Simulation summary

With DFT (PBE), we obtain for CoGa2 in P4/mmm, tetragonal (remark: doubtful) a crystal density of 7.495 g cm⁻³.

Calculations on Zn3TlPAs2 in P-6m2, hexagonal (ε_biax = -0.5% in the (0001) plane) with DFT (PBEsol) (remark: doubtful) yield a mean in-plane stress (negative in compression) of -0.689 GPa.

With PBE+D3(BJ), we obtain for Ga2Al2SbAs3 in Cm, monoclinic an E_f of -0.3 eV atom⁻¹.

With DFT (PBEsol), we obtain for 1T-PdTe2 (uniaxial [1-100] strain of -2%) a length of lattice vector a of 3.983 Å, a c lattice constant of 5.126 Å, a crystal density of 8.414 g cm⁻³, an average nearest-neighbour interatomic distance of 2.692 Å, a shortest Pd nearest-neighbour distance of 2.692 Å and a largest Pd–ligand distance in the first coordination shell of 2.693 Å. In experiments on unstrained PdTe2 (Cd(OH)2 (C6) type, P-3m1), the density is 8.3 g/cm³ (single crystal, X-ray density). In experiments on unstrained PdTe2 (CdI2 type (C6), P-3m1), a = 4.03, c = 5.12 Å.

With MACE-MPA-0+D3(BJ) (machine-learned potential), we obtain for MgSnZn2O4 in P-42m, tetragonal (under an applied pressure of 12 GPa) a lowest q = 0 optical phonon frequency ν_opt (minus sign if imaginary) of 39.10 cm⁻¹.

Calculations on Ba2HfTiSe6 in Pmm2, orthorhombic with DFT (PBE) yield a cell volume per atom of 28 Å^3/atom.

Calculations on Rb2K2V2O5 in P21/c with PBE+U yield a cell volume per atom of 19 Å^3/atom.

With DFT (PBE), we obtain for beta-CuBr in P63mc, hexagonal (remark: without LO-TO splitting) a top zone-centre optical mode of 163 cm⁻¹. Experiment gives CuBr (F-43m) a highest zone-centre phonon of 135 cm⁻¹ (77 K, inelastic neutron scattering).

Calculations on TiN in P63/mmc, hexagonal with DFT-LDA yield a cell volume per atom of 9 Å^3/atom. Measurements on TiN (Fm-3m) find a volume of 9.51 Å³/atom (diffraction).

Calculations on CdSn5S6 in Pm, monoclinic (ε_biax = -0.75% in the (010) plane) with r2SCAN+rVV10 yield a largest S–ligand distance in the first coordination shell of 3.206 Å and a lattice strain perpendicular to the (010) planes of 0.422 %.

Calculations on Cu3Au-type Pt3Mn with r2SCAN meta-GGA yield a lowest q = 0 optical phonon frequency ν_opt (minus sign if imaginary) of 119.2 cm⁻¹.

Calculations on Cs2MoNaF6 in Fm-3m (+2.4% biaxial strain in the (111) plane, other dimensions held) with DFT (PBE) yield a lowest q = 0 optical phonon frequency ν_opt (minus sign if imaginary) of 60.02 cm⁻¹.

With DFT (PBEsol), we obtain for TiGe2O6 in C222 (at 5 GPa) a theoretical bandgap energy of 4.3 eV.

Calculations on SnSi3Ge4 in P-43m with PBE+rVV10L yield a theoretical minimum direct energy gap of 0.156 eV.

Calculations on WSSe in P-6m2, hexagonal (ε_biax = +3% in the (0001) plane) with GFN1-xTB (tight binding) yield a strain energy of 20.86 meV atom⁻¹ and a mean in-plane stress (negative in compression) of 5.933 GPa.

Calculations on rock-salt KBr in Fm-3m with r2SCAN meta-GGA yield a m_h* (harmonic average over directions) of 1.404 m_e and a T_m of 893.2 K. When it is measured, the melting point is 1008 K.

Calculations on Li3CuF6 in P21/c with LDA+U yield a highest spin magnetic moment among all atomic sites of 1.135 μB.

Calculations on rocksalt SnTe with DFT (PBEsol) yield a cell volume per atom of 31 Å^3/atom. When it is measured, the volume is 31.11 Å³/atom (diffraction).

With DFT (PBE), we obtain for Nb3AsP2 in Imm2, orthorhombic (uniaxial ε_[100] = +2%, ε_⊥ = 0) a strain energy of 5.902 meV atom⁻¹ and a uniaxial stress σ (positive in tension) of 5.908 GPa.

Calculations on SiGeO4 in I41md (+2% uniaxial strain along [001]) with r2SCAN meta-GGA yield a theoretical bandgap energy of 3.8 eV.

With DFT (PBEsol), we obtain for Hg5SeTe4 in Cm (+0.5% biaxial strain in the (001) plane) a largest Hg–ligand distance in the first coordination shell of 2.833 Å and a lattice strain perpendicular to the (001) planes of -0.630 %.

With DFT (PBEsol), we obtain for Pb2ZrTiO6 in I4mm, tetragonal an E_f of -2.5 eV atom⁻¹.

With SevenNet-0 (machine-learned potential), we obtain for Zn3S2Se in P3m1, trigonal (remark: without LO-TO splitting) a top zone-centre optical mode of 290 cm⁻¹.

Calculations on alpha-TiNBr in Pmmn with PBE+D3(BJ) yield a lowest q = 0 optical phonon frequency ν_opt (minus sign if imaginary) of 69.33 cm⁻¹.